intermetallic VPd5Cu4 (101) surface (P4/mmm), film thickness 11.8 Å
functional: HSE06
calculated VBM–CBM gap: 0.0 eV

cobalt zinc silicide Co2ZnSi (P4/mmm), (110) surface, film thickness 11.4 Å
functional: optPBE-vdW
workfunction: 5.0 eV

intermetallic LaTi2Rh2 (I4/mmm), neutral lanthanum-on-titanium antisite (LaTi), 25-atom supercell, referenced to the pure elements
functional: PBEsol
formation energy E_f: 1.4 eV

Ti4GeSi (101) surface (P4/mcc), film thickness 3.9 Å
functional: HSE06
remark: doubtful: it includes the strain energy of another functional's geometry
surface energy: 2.1 J m-2

tantalum nitride Ta2N (P-31m)
functional: r²SCAN
cell parameter a: 5.292 Å
unit cell dimension c: 4.929 Å
measured: a = 5.285, c = 4.919 Å

intermetallic BaSrMgIn (F-43m)
functional: HSE06
density of states N(E) averaged over approximately E_F ± 0.2 eV: 0.697 states/eV per atom
average Fermi velocity: 4.683 10⁵ m/s

intermetallic TiCo3Al2 (P4/mmm)
functional: BEEF-vdW
calculated VBM–CBM gap: 0.0 eV

rhombohedral LaAlO3 (R-3c), substitutional mercury on the aluminum site (HgAl), sublattice concentration 1/14
functional: r²SCAN+D4
calculated maximum gap around the Fermi energy: 3.687 eV
calculated E_LUMO − E_HOMO: 0.000 eV
measured: undoped LaAlO3 (perovskite, R-3c): band gap 5.6 eV

cadmium mercury sulfide CdHg2S3 (I-4m2), (100) surface, film thickness 4.1 Å
functional: MACE-MPA-0+D3(BJ) (machine-learned potential)
surface energy: 0.3 J m-2

MgB7 (C2/m)
functional: DD-RSH-CAM
calculated maximum gap around the Fermi energy: 2.223 eV
calculated E_LUMO − E_HOMO: 2.223 eV
measured: MgB7 (Imma): band gap 1.9 eV (single crystal, UV-vis spectroscopy)

intermetallic MnCoFe6Ni16 (Cmmm)
functional: PET-OMat-S (machine-learned potential)
volume per atom: 11 Å³/atom

CuHg2BS4 (100) surface (I-4), film thickness 8.2 Å
functional: r²SCAN
surface energy: 0.7 J m-2